formula; space group; method; mean atomic volume [Å3/atom]; lab value
rhombohedral BP; R3m; HSE06 hybrid DFT; 12; BP (F-43m): volume 11.77 Å³/atom (diffraction)
orthorhombic Ba2MgTe3; Pnma; HSE06 hybrid DFT; 38; -
KZr4N5; R-3m; r2SCAN meta-GGA; 13; -
cubic K6Li16Au7; Fm-3m; r2SCAN meta-GGA; 22; -
trigonal BeWO4; P3121; r2SCAN+U; 15; -
NaMg2Hf2Ta11; P4/mmm; r2SCAN meta-GGA; 20; -
Cs2RbCuWSeS4; P21/m; DFT (PBEsol); 33; -
orthorhombic Lu2YSiC; Cmcm; DFT (PBEsol); 20; -
tetragonal InAlTe2; I4/mcm; r2SCAN meta-GGA; 31; -
tetragonal PbMo2O8; I-4; r2SCAN+U; 13; -
tetragonal HfRu2In2; I4/mmm; r2SCAN meta-GGA; 18; -
rhombohedral PbLuO2; R-3m; r2SCAN meta-GGA; 17; -
monoclinic Ba3PO4N; P21/c; r2SCAN meta-GGA; 17; -
tetragonal LaW2Si2C; P4/mmm; r2SCAN meta-GGA; 16; -
MgZn3O4; R3m; r2SCAN+rVV10; 12; -
orthorhombic Sr2Nd2O5; Cmcm; r2SCAN meta-GGA; 17; -
trigonal Ta9Bi2N4; P-3; r2SCAN meta-GGA; 17; -
LiAgGa2O4; P-3m1; r2SCAN meta-GGA; 10; -
rhombohedral NaMgZnBeScSe5; R3m; r2SCAN meta-GGA; 22; -
tetragonal Ba5Sc2Sn2O11F2; I4/mmm; r2SCAN meta-GGA; 15; -
Ti5Mo2Zn2C6; R-3m; r2SCAN meta-GGA; 11; -
trigonal LuZn3As3; P-3m1; r2SCAN meta-GGA; 21; -
monoclinic B23C18N23; Cm; r2SCAN meta-GGA; 9; -
orthorhombic KNaAs3; Fddd; r2SCAN meta-GGA; 28; -